Computed values

Formula  Symmetry  System  Theory  Remark  Formation energy [eV per atom]  experiment
TaW2Mo2  C2/m  -  LDA  doubtful: it includes the strain energy of another functional's geometry  -0.1  -
Ge3Si3N8  R-3m  -  PET-OMat-S (machine-learned potential)  -  -0.5  -
CdPb2Hg3S3Se3  P31m  -  LDA  -  -0.3  -
WReS3Te  P21/m  atomically thin sheet, layer count 1  PET-OMat-S (machine-learned potential)  doubtful: it includes the strain energy of another functional's geometry  -0.4  -
ScAlO3  R3c  -  revPBE  -  -3.0  -
Au2O3  Fdd2  -  PBE  doubtful: it includes the strain energy of another functional's geometry  0.0  formation enthalpy = -13 kJ/mol (by differential scanning calorimetry)
SnCSi10  C222  -  optB88-vdW  doubtful: it includes the strain energy of another functional's geometry  0.1  -
SnSb  I-4m2  -  PBEsol  -  0.0  -
In2Ga3P2Sb3  Imm2  -  LDA  -  -0.2  -
Zr2Rh  I4/mcm  -  r2SCAN+SOC  doubtful: it includes the strain energy of another functional's geometry  -0.6  -
CsRbHfF6  P3m1  -  vdW-DF-C09  -  -3.8  -
Pb2TiSnO6  I4mm  -  PBE  -  -1.9  -
SrAgAu4  Cmmm  -  PBE  -  -0.4  -
WMoSe4  C2/m  -  PET-OMAD-S (machine-learned potential)  doubtful: it includes the strain energy of another functional's geometry  -0.6  -
In2Al3P4As  R3m  -  PBEsol  -  -0.4  -
In2Ga3AlAsP5  Cm  -  MACE-MPA-0 (machine-learned potential)  -  -0.4  -